Simulation summary

| compound | space group | case | method | remark | atomic volume [A^3/atom] | observed |
|---|---|---|---|---|---|---|
| orthorhombic La3Sc | #44 | - | DFT (r2SCAN) | - | 34 | - |
| orthorhombic HfPtGe2 | #31 | -2% biaxial strain in the (001) plane | DFT (PBE) | - | 18 | - |
| monoclinic Ce2Cl3Br3 | #6 | - | DFT (PBE) | - | 29 | - |
| spinel ZnGa2O4 | - | +1.2% uniaxial strain along [111] | DFT-LDA | - | 10 | - |
| monoclinic SnGe3S4 | #12 | - | DFT (r2SCAN) | - | 21 | - |
| trigonal InGaSb2 | #156 | - | DFT (PBEsol) | - | 31 | - |
| 3R-MoS2 | - | - | PET-MAD-S 1.6+D3(BJ) (machine-learned potential) | - | 18 | volume = 17.61 Å³/atom (diffraction) |
| hexagonal Li9Sn4 | #194 | +0.8% biaxial strain in the (0001) plane | PET-MAD-S 1.6 (machine-learned potential) | - | 19 | - |
| monoclinic CrTiCN | #8 | +1.2% biaxial strain in the (001) plane | DFT (PBEsol) | - | 9 | - |
| Cd5SeTe4 | I4/mmm | at 2 GPa | CHGNet 0.3.0 (machine-learned potential) | doubtful: it relaxed to a cell whose proportions differ from the given one's by over 8% | 28 | - |
| orthorhombic CaMnO3 | #62 | - | DFT (r2SCAN) | not the ground state | 10 | - |
| ε-FeSi | - | - | SevenNet-0 (machine-learned potential) | - | 11 | - |
| rhombohedral B4C | #166 | - | rVV10 | - | 7 | - |
| tetragonal K3Mn2Cl7 | #139 | - | PET-OMat-S (machine-learned potential) | - | 27 | - |
| MgPd6Au | P4/mmm | +3% biaxial strain in the (110) plane | EAM (force field) | - | 16 | - |
| monoclinic Sn2C3Si3 | #6 | - | DFT-LDA | - | 16 | - |
| rhombohedral InBNAs | #160 | - | DFT (PBEsol) | - | 15 | - |
| tetragonal InHF2 | #123 | - | PBEsol+D3(BJ) | - | 16 | - |
| trigonal YScBN3 | #156 | - | PET-OMat-S (machine-learned potential) | - | 10 | - |
| CsCl-type ZnAu | - | - | DFT (PBE) | - | 16 | volume = 15.48 Å³/atom (diffraction) |
| orthorhombic LaNiAl2 | #65 | - | SevenNet-l3i5 (machine-learned potential) | - | 20 | - |
| monoclinic NbTiO4 | #14 | - | DFT (PBEsol) | - | 11 | - |
| NbWCN | Pmma | -3% biaxial strain in the (001) plane | DFT (PBE) | - | 10 | - |
| Si6GeC5 | P31m | +3% uniaxial strain along [11-20] | PET-MAD-S 1.6+D3(BJ) (machine-learned potential) | - | 12 | - |